{"formula": "NaLaZr2O6", "sg": "Imm2", "xc": "SevenNet-0 (machine-learned potential)", "volume per atom [Å^3/atom]": 13.9}
{"formula": "ordered Ga0.5Al0.5N", "sg": "P3m1", "case": "+1.5% biaxial strain parallel to (0001)", "xc": "GGA-PBEsol", "min. optical phonon freq. at Γ (imag. as negative) [cm-1]": 86.24, "mean electronic dielectric constant ε∞": 5.250, "polarization-averaged long-wavelength refractive index": 2.291, "optical birefringence (extraordinary minus ordinary)": 0.022, "observed": "Ga0.5Al0.5N (alloy, P63mc): electronic permittivity = 4.4 (film, in the basal plane, infrared ellipsometry)"}
{"formula": "PbSb2O6-type SrSb2O6", "sg": "P-31m", "case": "+3% biaxial strain parallel to (0001)", "xc": "GGA-PBE", "static dielectric constant ε0": 10.3}
{"formula": "HgMnSSe", "sg": "R3m", "case": "fixed CdMnSSe cell", "xc": "GGA-PBEsol", "D(E) averaged from about 0.2 eV below to about 0.2 eV above EF [states/eV per atom]": 0.472, "mean Fermi velocity ⟨vF⟩ [10⁵ m/s]": 5.118, "spin polarization near the Fermi level [%]": 22.94, "largest atomic spin magnetic moment [μ_B]": 3.484}
{"formula": "ScCd2", "sg": "I4_1/amd", "xc": "GGA-PBE", "E_form [eV per atom]": -0.18}
{"formula": "VOCl", "sg": "Pmmn", "xc": "HSE06+D3(BJ)", "magnetization M [μB per atom]": 0.67}
{"formula": "TaHf7Si8", "sg": "Pmmm", "xc": "r²SCAN", "volume per atom [Å^3/atom]": 17.3}
{"formula": "Al4TeSeP2", "sg": "Fmm2", "xc": "SevenNet-l3i5 (machine-learned potential)", "volume per atom [Å^3/atom]": 21.9}
{"formula": "ordered Sn0.5Ge0.5S0.5Se0.5", "case": "sheet, uniaxial Δa/a0 = +2%, with a the shortest lattice vector", "xc": "PW91", "directional harmonic mean hole mass ⟨1/mh*⟩⁻¹ [m₀]": 0.183}
{"formula": "Zn2Cd3Sn3O8", "sg": "P4mm", "case": "at a pressure of 1 GPa", "xc": "vdW-DF-cx", "D(E) averaged from about 0.4 eV below to about 0.4 eV above EF [states/eV per atom]": 0.200}
{"formula": "rock-salt PbS", "xc": "RPBE", "Hill shear modulus [GPa]": 28.34, "VRH Young's modulus [GPa]": 70.92, "elastic tensor component C11 [GPa]": 109.6, "elastic tensor component C12 [GPa]": 16.48, "elastic tensor component C44 [GPa]": 20.09, "Poisson's ratio (Voigt–Reuss–Hill average)": 0.251, "observed": "shear modulus = 32.6 GPa (galena, 293 K), Young's modulus = 71.5 GPa (galena), C11 = 127 GPa (rock salt, 300 K), C12 = 29.8 GPa (cubic), C44 = 23 GPa (300 K), Poisson's ratio = 0.267 (isotropic-solid value)"}
{"formula": "Y3In2Al2GaN8", "sg": "Cm", "case": "-1.2% uniaxial strain along [100]", "xc": "r²SCAN", "energy difference ΔE with respect to the unstrained lattice [meV per atom]": 1.226, "uniaxial stress (tension positive) [GPa]": -2.590}